Q: What does PBEsol+DMFT give for D022 VAl3 [I4/mmm]?
A: The maximum PM-phase persistent d-shell moment is 0.153 Bohr magnetons and the maximum equal-time d-shell moment is 1.845 Bohr magnetons.

Task: estimate the BEEF-vdW result for GaCu2Y2 [Immm].
Answer: near-Fermi-level density of states (DOS, window half-width ≈ 0.2 eV) 0.806 states/eV per atom

Q: What does DFT (LDA) give for the (110) surface of SrV2O6 [C2/m] (13.4 Å film)?
A: The VBM depth below vacuum is 6.78 eV.

Q: What does SG4 give for MoTi4C4 [I4/m]?
A: The near-Fermi-level density of states (DOS, window half-width ≈ 0.2 eV) is 0.465 states/eV per atom.

Task: estimate the PET-OMat-S (machine-learned potential) result for the (100) surface of HfCo4As2 [P42/mnm] (7.0 Å film).
Answer: γ_surf 1.73 J m⁻²

Task: estimate the r2SCAN+SOC result for Al2Ir3Mn [P-3m1].
Answer: near-Fermi-level density of states (DOS, window half-width ≈ 0.2 eV) 0.307 states/eV per atom, maximum local spin moment 3.746 Bohr magnetons and maximum absolute local orbital moment 0.049 Bohr magnetons

When SiO2 (P42/mnm) is measured, the optical gap is 8.75 eV (single crystal, 290 K, optical absorption threshold).
Q: What does HSE06@PBE give for rutile-type silica?
A: The calculated bandgap is 7.51 eV.

Task: estimate the DFT-HSE06 result for a neutral vacancy on the strontium sublattice (V_Sr) in NiSrSi2 [R3m] (periodic cell with 32 atoms).
Answer: near-Fermi-level density of states (DOS, window half-width ≈ 0.4 eV) 0.201 states/eV per atom